Compound & Space group & Theory & Result & measured \\
\hline
cubic cadmium(II) selenide & F-43m & bond-order (force field) & average volume per atom 27.6 Å³/atom & CdSe (P63mc): volume 28.05 Å³/atom (diffraction) \\
Cd7S5Se2 & R3m & GGA-PBEsol & CBM effective mass 0.09 mₑ & - \\
Y2RuNi & P4/mmm & GGA-PBEsol & density of states within about 0.2 eV of the Fermi energy 0.491 states/eV per atom; polycrystalline shear modulus in the Voigt-Reuss-Hill approximation 47.50 GPa; polycrystalline Young's modulus (Hill) 124.2 GPa; elastic tensor component C$_{11}$ 200.3 GPa; elastic tensor component C$_{12}$ 50.01 GPa; elastic tensor component C$_{13}$ 72.86 GPa & - \\
MnNbVO6 & P1 & GGA-PBEsol & E$_{form}$ -2.26 eV atom⁻¹ & - \\